First-principles data

DFT-r2SCAN gives BiVO4 (bismuth vanadate) [I-42m] a formation energy of -2.03 eV per atom.
DFT-PBEsol predicts that Ge2AsSe [R-3m] has a formation energy of -0.07 eV per atom.
DFT-r2SCAN predicts that YHfN2 [R-3m] has a formation energy of -1.98 eV per atom.
DFT-r2SCAN predicts that ScMo2B6 [R-3m] has a formation energy of -0.64 eV per atom.
DFT-r2SCAN gives NbNiGe [Pnma] (no spin) a formation energy of -0.53 eV per atom.
r2SCAN+rVV10 predicts that NaPrSnS3 [P3m1] has a formation energy of -1.50 eV per atom.
As measured, BaV2O6 (C222) has a formation enthalpy of -2280 kJ/mol (298 K, thermochemical tables). r2SCAN+rVV10 predicts that BaV2O6 [Ccce] has a formation energy of -2.82 eV per atom.
DFT-r2SCAN predicts that scheelite-type yttrium arsenate [I4_1/a] has a formation energy of -2.61 eV per atom.
DFT-r2SCAN predicts that RhIrAs [F-43m] has a formation energy of -0.29 eV per atom.
r2SCAN+U gives Zn2NiO4 [Imma] a formation energy of -1.27 eV per atom.
DFT-r2SCAN gives scheelite-type zirconium germanate a formation energy of -2.80 eV per atom.
DFT-HSE06 gives Na3Ni2Al3Si14 [R-3m] a formation energy of -0.06 eV per atom.
DFT-r2SCAN gives Sc2Tc3Ru [P63/mmc] a formation energy of -0.37 eV per atom.
r2SCAN+rVV10 predicts that NbVO5 [Cm] has a formation energy of -2.68 eV per atom.
DFT-r2SCAN predicts that HfMo3O8 [P6_3mc] has a formation energy of -2.42 eV per atom.
DFT-r2SCAN predicts that La3BeTiS7 [P6_3] has a formation energy of -2.08 eV per atom.